Compound; Symmetry; System; measured; Functional; Remark; Result
Zn4WN4Te; I-4; -; -; r2SCAN meta-GGA; -; ΔHf -0.28 eV/atom
ordered Mg₀.₅Zn₂.₅Ni₂Ge; No. 74; -; -; r2SCAN+rVV10; -; volume 13.1 Å³/atom
Sb3 Ti5 Zn1; No. 193; -; -; r2SCAN+rVV10; -; "modulus of rigidity 82 GPa; Young's modulus E 203 GPa"
Cs3 Nb8 O12; No. 107; -; -; GGA-PBEsol; -; magnetic moment 0.00 μB per atom
B6 Sc3 Si1; No. 74; -; -; r2SCAN meta-GGA; -; ΔHf -0.74 eV/atom
Ba3 H1 N2 O2 P1; No. 14; -; -; r2SCAN meta-GGA; -; calculated energy band gap 2.91 eV
Fe(SO4)(OH); P-1; -; -; r2SCAN+U+rVV10; -; magnetic moment 0.00 μB per atom
Ga1 Nd1 O4 Sr1; No. 14; -; -; HSE06 hybrid DFT; 4f levels left out; calculated energy band gap 5.43 eV
Bi1 Cs5 Hf1 O3; No. 36; -; -; r2SCAN+rVV10; -; "volumetric mass density 4.88 g cm⁻³; energy relative to competing phases 125 meV/atom; cohesive energy per atom 3.91 eV/atom"
Mo6 N2 Ni1 Zn3; No. 4; compare: mixture; -; PBEsol against the same mixture relaxed again; -; PBEsol decomposition energy ΔE_decomp (compound minus competing-phase mixture) -2 meV/atom
O3 Se1 Si2; No. 46; -; -; r2SCAN meta-GGA; -; ΔHf -2.34 eV/atom
Cs3 F6 Y1 (110) surface; No. 206; -; -; r2SCAN+rVV10; -; surface energy γ 0.32 J/m^2
BaCO₃·H₂O; No. 40; -; -; HSE06 hybrid DFT; -; calculated Eg (direct) 6.53 eV
Ac1 O4 Ta1 (010) surface; No. 15; against: InP; -; r2SCAN meta-GGA; -; "ionisation energy I at the semilocal level 6.77 eV; CBM depth below vacuum (semi-local functional) 1.99 eV"
Ba2 Cu1 Li1 O10 Sc4 Sr4 Te4 Zn1; No. 21; -; -; HSE06 hybrid DFT; -; calculated electronic band gap Eg with SOC included 2.68 eV
Ag1 Na1 Ni2 O8 V2 (101̄) surface; No. 11; -; -; the study of adsorption in HSE06 (starting from r2SCAN+rVV10's structures); -; E_ads of CO (HSE06) -0.66 eV
Ag1 Sn2 Y1 (111) surface; No. 123; slab: large; -; BEEF-vdW, on RPBE's structures; -; "adsorption energy ΔE_H calculated with the BEEF-vdW functional 0.16 eV; CO adsorption energy (BEEF-vdW) -0.83 eV; difference in adsorption energies (H minus CO) at the BEEF-vdW level 0.99 eV"
Ag1 Ir1 O4 Zn2; No. 164; -; -; r2SCAN meta-GGA; -; "modulus of rigidity 37 GPa; Young's modulus E 104 GPa"
In2 Mg29 Te32; No. 111; -; -; r2SCAN+rVV10; -; volume 33.8 Å³/atom
Ca6 Ge11 La6 Ni1; No. 11; -; -; r2SCAN meta-GGA; -; volume 25.7 Å³/atom
Bi4 Cs1 In1 Zr3; No. 191; -; -; r2SCAN+rVV10; -; ΔHf -0.31 eV/atom
Mo2 O36 Ru1 Sc17 Ta1; No. 1; -; -; r2SCAN meta-GGA; -; ΔHf -3.42 eV/atom
Al5 Pt1 Ti1; No. 123; -; -; r2SCAN meta-GGA; -; "volumetric mass density 5.50 g cm⁻³; energy relative to competing phases 80 meV/atom; cohesive energy per atom 4.64 eV/atom; density of states at the Fermi level 0.40 per eV per atom"
Ti2TaAu2C2; R-3m; -; -; r2SCAN meta-GGA; -; calculated energy band gap 0.00 eV
Cu2 Se4 Si1 Zn1; No. 121; -; Cu2 Se4 Si1 Zn1 (Pmn21): band gap = 2.35 eV (roughly, a direct gap, at room temperature, by electrolyte electroreflectance, on a single crystal); HSE06 hybrid DFT; -; calculated energy band gap 1.57 eV
B2 O6 Sn1 Zn1; No. 148; -; -; HSE06 hybrid DFT; -; magnetic moment 0.00 μB per atom
Al1 La1 N2 (110) surface; No. 122; -; -; r2SCAN meta-GGA; -; ionization potential 3.30 eV
PbTiO4; Cmmm; -; -; HSE06 hybrid DFT; -; "calculated Eg (direct) 2.36 eV; calculated electronic band gap Eg with SOC included 2.39 eV"
Al4 La3 O12 Sr1; No. 229; -; -; r2SCAN meta-GGA; -; "volumetric mass density 6.13 g cm⁻³; energy relative to competing phases 21 meV/atom; cohesive energy per atom 6.53 eV/atom; density of states at the Fermi level 0.42 per eV per atom"
wurtzite AlSb; -; -; AlSb (F-43m): band gap = 1.6 eV; HSE06 hybrid DFT; -; calculated energy band gap 1.63 eV
ordered Hf₀.₅Zr₀.₅O₂; No. 119; -; -; r2SCAN meta-GGA; -; ΔHf -3.73 eV/atom
C4 Cs2 N4 Ni1; No. 140; -; -; HSE06 hybrid DFT; -; "calculated Eg (direct) 2.98 eV; calculated electronic band gap Eg with SOC included 2.98 eV"